DFT results

compound, space group, case, method, remark, result, expt.
trigonal Cd2HgS3, "P3m1, no. 156", +2% (0001) biaxial strain, PET-OMAD-S (machine-learned potential), without LO-TO splitting, top zone-centre optical mode 282 cm-1, -
rutile RuO2, -, -, r2SCAN+rVV10, -, V/N 10 Å³ per atom, volume = 10.46 Å³/atom (diffraction)
rhombohedral EuBi2Al2O7, "R32, no. 155", -, PBE+U, -, magnetic moment 0.6 μB per atom, -
cubic Mn3Ga, "Pm-3n, no. 223", -, PBEsol, -, V/N 11 Å³ per atom, -